Computed values

compound	symmetry	lab value	functional	result
plutonium	Fddd, no. 70	Pu (P21/m): volume 20.04 Å³/atom (diffraction)	HSE06	volume 16.9 Å³ per atom
MgRu2CoC	P4/mmm	-	LDA+SOC	density of states within about 0.2 eV of the Fermi level 1.039 states/eV per atom